Y2Fe14B (P42/mnm): theory against experiment

Net moment: measured: 1.79 μB (saturation moment per atom, tetragonal R2Fe14B, 77 K) | calculated: PBE 1.801 μB/atom; r²SCAN+rVV10 1.938 μB/atom; PBE+D3 1.741 μB/atom; r²SCANh 2.073 μB/atom; revPBE+D3 1.768 μB/atom; HSE06+D3 2.112 μB/atom; RPBE 1.856 μB/atom; r²SCAN+D3 1.936 μB/atom; r2SCAN 1.946 μB/atom; PBEsol 1.501 μB/atom; BLYP 1.816 μB/atom; r²SCAN0 2.132 μB/atom; PBE0 2.118 μB/atom; HSE06 2.135 μB/atom
Lattice constant a: measured: 8.761 Å (300 K); 8.76 Å | calculated: BLYP 8.828 Å; HSEsol 8.747 Å; revPBE 8.785 Å; HSE06 8.865 Å; r²SCAN+D4 8.709 Å; PBEsol 8.488 Å; r²SCAN0 8.866 Å; PBE0 8.849 Å; r²SCAN+rVV10 8.701 Å; PBE 8.713 Å; r2SCAN 8.73 Å; r²SCAN+D3 8.696 Å; RPBE 8.813 Å; LDA 8.248 Å
Volume: measured: 13.54 Å³/atom (diffraction) | calculated: revPBE+D3 12.87 Å³/atom; r2SCAN 13.44 Å³/atom; r²SCAN0 14.15 Å³/atom; HSE06 14.13 Å³/atom; PBE 13.3 Å³/atom; PBE0 14.07 Å³/atom; r²SCAN+D3 13.27 Å³/atom; BLYP 13.8 Å³/atom; PBE+D3 12.89 Å³/atom; r²SCANh 13.78 Å³/atom; HSEsol 13.61 Å³/atom; PBEsol 12.4 Å³/atom; MS2 13.01 Å³/atom; LDA 11.46 Å³/atom
Lattice constant c: measured: 12 Å; 12.026 Å (tetragonal); 12.032 Å (300 K); 12.03 Å | calculated: revPBE 12.01 Å; PBE 11.91 Å; PBE0 12.21 Å; HSE06 12.22 Å; r²SCAN+rVV10 11.94 Å; r²SCAN+D4 11.95 Å; r²SCAN+D3 11.93 Å; r2SCAN 11.99 Å; PBE+D3 11.78 Å; HSE06+D3 12.07 Å; BLYP 12.04 Å; LDA 11.45 Å; PBEsol 11.7 Å; HSEsol 12.09 Å